First-principles data

* Cd$_2$Ni$_3$Co$_3$C$_2$ (space group No. 99), +0.5% biaxial strain in the (110) plane: PET-OMat-S (machine-learned potential) atomic volume 11.4 A^3/atom
* CuBiSeO (space group No. 129), at 16 GPa: r2SCAN atomic volume 15.1 A^3/atom
* AlB5N6 (space group Amm2): MACE-MPA-0+D3(BJ) (machine-learned potential) atomic volume 9.4 A^3/atom
* brucite-type H$_2$NiO$_2$: rev-vdW-DF2 atomic volume 7.6 A^3/atom [experiment: volume = 7.80 Å³/atom (293 K, diffraction)]
* MnSeO$_4$F (space group No. 62): PBE+U atomic volume 13.9 A^3/atom
* ZrHf$_2$Se$_6$ (space group No. 164), -1.2% biaxial strain in the (0001) plane: PBE+D3(BJ) atomic volume 23.8 A^3/atom
* NiMn$_4$Y (space group No. 63): PBE atomic volume 15.9 A^3/atom
* GeSi7 (space group Amm2), at 4.5 GPa: PBEsol atomic volume 19.5 A^3/atom
* NbWS$_4$ (space group No. 187): rev-vdW-DF2 atomic volume 18.5 A^3/atom
* SnTi$_2$SiO$_8$ (space group No. 47): rigid-ion Morse (force field) atomic volume 10.3 A^3/atom
* IrSbS (space group No. 31): PET-MAD-S 1.6+D3(BJ) (machine-learned potential) atomic volume 19.2 A^3/atom [experiment: IrSbS (Pca21): volume = 18.23 Å³/atom (diffraction)]
* AlNaSi (space group No. 129), +1.5% uniaxial strain along [001]: vdW-DF-cx atomic volume 21.2 A^3/atom [experiment: unstrained AlNaSi (P4/nmm): volume = 21.03 Å³/atom (diffraction)]
* β-Li2SO4 (space group P21/c), -3% uniaxial strain along [010]: RPBE atomic volume 13.0 A^3/atom [experiment: unstrained Li2SO4 (P21/c): volume = 11.70 Å³/atom (diffraction)]
* WO3 (space group P4/nmm): PBE atomic volume 14.3 A^3/atom [experiment: volume = 13.83 Å³/atom (diffraction)]
* defect chalcopyrite cadmium gallium selenide: LDA atomic volume 24.6 A^3/atom [experiment: volume = 25.28 Å³/atom (diffraction)]
* Ni3C (space group Pnma): r2SCAN atomic volume 9.1 A^3/atom